Simulation summary

We ran r²SCAN+D3(BJ) on C2H6Zn (P2_1/c) and found that its atomic volume is 9.3 Å³ per atom.
We ran PET-OMAD-S+D3(BJ) (machine-learned potential) on AlInSe3 (Cmc2_1) (-1.5% biaxial strain in the (010) plane) and found that its atomic volume is 23.7 Å³ per atom.
We ran r²SCAN+rVV10 on Se2Te4W3 (P-6m2) (+2% biaxial strain in the (0001) plane) and found that its atomic volume is 25.6 Å³ per atom.
In the lab, CSi (P3m1) shows a volume of 10.33 Å³/atom (diffraction). We ran PET-OMAD-S (machine-learned potential) on 15R-CSi (R3m) and found that its atomic volume is 10.4 Å³ per atom.
When Li3MgO (Pm-3m) is calculated with DFT-PBEsol, the atomic volume is 13.6 Å³ per atom.
When LiScZr2O6 (R3) is calculated with DFT-PBEsol, the atomic volume is 11.8 Å³ per atom.
We ran DFT-PBEsol on Fe4MnPd4Pt3 (Pmmm) (remark: not the ground state; doubtful: it relaxed to a cell whose proportions differ from the given one's by over 8%) and found that its atomic volume is 13.7 Å³ per atom.
We ran DFT-PBEsol on CoPt2Si4W2 (P3m1) and found that its atomic volume is 15.6 Å³ per atom.